PBE run on defect chalcopyrite HgGa2Se4 (I-4) finished: formation energy = -0.52 eV per atom
PBEsol+D3 run on zinc-blende GaBi (F-43m) finished: density of states within about 0.2 eV of the Fermi energy = 0.088 states/eV per atom, Hill shear modulus = 21.99 GPa, Hill Young's modulus EH = 56.90 GPa, elastic constant C11 = 65.21 GPa, elastic constant C12 = 36.41 GPa, elastic constant C44 = 29.21 GPa
PBEsol run on delafossite CuInO2, +2.25% biaxial strain in the (11-20) plane, other dimensions held (remark: without LO-TO splitting) finished: top zone-centre optical mode = 602 1/cm; vs observed: unstrained CuInO2 (3-layer polytype, R-3m): highest zone-centre phonon 678 cm⁻¹ (powder, Raman)
PET-OMAD-S (machine-learned potential) run on Ge2SnN4 (R3m) (remark: without LO-TO splitting) finished: top zone-centre optical mode = 840 1/cm
LDA run on GaTe, two-dimensional structure, +2.4% biaxial strain in its plane finished: minimum optical phonon frequency ω_min at the Γ point (imaginary modes negative) = 42.65 1/cm
PBE+rVV10L run on B2 WMo (Pm-3m), -0.75% biaxial strain in the (001) plane finished: atomic volume = 15.7 Å3/atom
PBE+U run on Cu2InGaO4 (P-3m1) finished: Hill shear modulus = 39.20 GPa, Hill Young's modulus EH = 106.6 GPa, elastic constant C11 = 171.3 GPa, elastic constant C12 = 78.85 GPa, elastic constant C13 = 85.53 GPa
r2SCAN run on Sr2ZrTiO6 (I4/m), -0.75% uniaxial strain along [110] finished: atomic volume = 12.9 Å3/atom
PBE run on Cd2AsF (P-6m2) (remark: without LO-TO splitting) finished: top zone-centre optical mode = 231 1/cm
PBE run on LuGaGe (Imma) finished: formation energy = -0.38 eV per atom
vdW-DF2 run on WMoO4 (P-6m2) finished: reciprocal of the direction-averaged inverse hole effective mass = 0.553 m_e
PBEsol run on Sr3VMnO8 (R3m), +1% biaxial strain in the (0001) plane finished: reciprocal of the direction-averaged inverse hole effective mass = 3.457 m_e, maximum site-projected spin moment = 1.582 Bohr magnetons, E(ε) − E(0) = 0.910 meV/atom, mean in-plane stress (negative in compression) = 1.290 GPa
PBEsol run on Cs2NaCoF6 (Fm-3m), -1.5% uniaxial strain along [111], other dimensions held finished: spin polarisation near the Fermi level = -100 %, maximum site-projected spin moment = 3.085 Bohr magnetons, E(ε) − E(0) = 1.090 meV/atom, uniaxial stress (tension positive) = -1.160 GPa
PBEsol run on Sb3N5 (Cmcm), -1.2% uniaxial strain along [001] (remark: doubtful) finished: reciprocal of the direction-averaged inverse hole effective mass = 0.784 m_e
GFN1-xTB (tight binding) run on MoSe2, two-dimensional structure, +1% uniaxial strain in its plane, at right angles to a shortest lattice vector (remark: without LO-TO splitting) finished: top zone-centre optical mode = 301 1/cm
PBE run on BaNiAuGa2 (P4/nmm) finished: formation energy = -0.47 eV per atom